Calculated properties

LDA gives CsZn4P2As [P4/mmm] a lowest optical phonon at the zone centre (negative if imaginary) of 11.79 cm⁻¹.

r2SCAN gives Au2CuSbS4 [I-42m] a lowest optical phonon at the zone centre (negative if imaginary) of -45.98 cm⁻¹.

r2SCAN gives Ta3Rh5 [Cmmm] (+0.8% biaxial strain in the (001) plane) a lowest optical phonon at the zone centre (negative if imaginary) of 103.2 cm⁻¹.

r2SCAN gives wurtzite indium phosphide (-0.75% uniaxial strain along [1-100]) a lowest optical phonon at the zone centre (negative if imaginary) of 53.78 cm⁻¹, a mean lattice thermal conductivity at 300 K of 71.12 W/(m K), a lattice thermal conductivity across the c axis at 300 K of 71.96 W/(m K), a lattice thermal conductivity along the c axis at 300 K of 69.44 W/(m K) and a mean lattice thermal conductivity at 300 K with a single isotope of each element of 71.74 W/(m K). In the lab, unstrained InP (F-43m) shows a thermal conductivity of 68 W/(m K) (300 K, handbook value). In the lab, unstrained InP (phase not stated) shows a thermal conductivity of 68 W/(m K) (substrate, typical value). In the lab, unstrained InP (zincblende, F-43m) shows a thermal conductivity of 0.7 W/(cm K) (300 K).

HISS predicts that CdCaTe2 [P4/mmm] has a lowest optical phonon at the zone centre (negative if imaginary) of -31.51 cm⁻¹.

PBEsol gives ZnHfO3 [R-3] a lowest optical phonon at the zone centre (negative if imaginary) of 107.2 cm⁻¹, a mean electronic relative permittivity of 4.774, a mean lattice thermal conductivity at 300 K of 4.454 W/(m K), a lattice thermal conductivity across the c axis at 300 K of 4.698 W/(m K), a lattice thermal conductivity along the c axis at 300 K of 3.966 W/(m K) and a mean lattice thermal conductivity at 300 K with a single isotope of each element of 4.468 W/(m K).

HSE06 predicts that ordered Sn0.125Si0.875 [Cm] (+1.6% biaxial strain in the (001) plane, other dimensions held) has a lowest optical phonon at the zone centre (negative if imaginary) of 82.82 cm⁻¹.

r2SCAN gives delafossite silver aluminate [R-3m] a lowest optical phonon at the zone centre (negative if imaginary) of 96.70 cm⁻¹, a mean lattice thermal conductivity at 300 K of 46.02 W/(m K), a lattice thermal conductivity across the c axis at 300 K of 49.10 W/(m K), a lattice thermal conductivity along the c axis at 300 K of 39.87 W/(m K) and a mean lattice thermal conductivity at 300 K with a single isotope of each element of 46.60 W/(m K).

PET-MAD-S 1.6 (machine-learned potential) gives Al4GeHfO10 [Amm2] (at 10 GPa) a lowest optical phonon at the zone centre (negative if imaginary) of 126.6 cm⁻¹.

r2SCAN predicts that anatase-type zirconia [I4_1/amd] (-1.2% biaxial strain in the (110) plane) has a lowest optical phonon at the zone centre (negative if imaginary) of 125.0 cm⁻¹, a mean lattice thermal conductivity at 300 K of 15.35 W/(m K), a lattice thermal conductivity across the c axis at 300 K of 18.47 W/(m K), a lattice thermal conductivity along the c axis at 300 K of 9.098 W/(m K) and a mean lattice thermal conductivity at 300 K with a single isotope of each element of 15.51 W/(m K). When unstrained ZrO2 (cubic, Fm-3m) is measured, the thermal conductivity is 2 W/(m K) (ceramic). When unstrained ZrO2 (phase not stated) is measured, the thermal conductivity is 2 W/(m K) (ceramic, stabilised).

HSE06 gives RhGeO4 [Cmmm] (+1% uniaxial strain along [010]) a lowest optical phonon at the zone centre (negative if imaginary) of 154.0 cm⁻¹.

r2SCAN+D3(BJ) gives InAl3Se4 [P63mc] (at 4.5 GPa) a lowest optical phonon at the zone centre (negative if imaginary) of 19.99 cm⁻¹.

HSE06 predicts that Cu2GaBS4 [I-4] (+1.5% uniaxial strain along [100]) has a lowest optical phonon at the zone centre (negative if imaginary) of 81.59 cm⁻¹.

PET-OMAD-S (machine-learned potential) gives Be4CdS5 [I-4m2] a lowest optical phonon at the zone centre (negative if imaginary) of 66.04 cm⁻¹, a mean lattice thermal conductivity at 300 K of 21.38 W/(m K), a lattice thermal conductivity across the c axis at 300 K of 27.78 W/(m K) and a mean lattice thermal conductivity at 300 K with a single isotope of each element of 22.09 W/(m K).

SevenNet-l3i5+D3(BJ) (machine-learned potential) predicts that MgCd3Hg2S6 [P3m1] has a lowest optical phonon at the zone centre (negative if imaginary) of 18.41 cm⁻¹.

r2SCAN gives Ba2AgCuAs2 [P-6m2] a lowest optical phonon at the zone centre (negative if imaginary) of 68.64 cm⁻¹.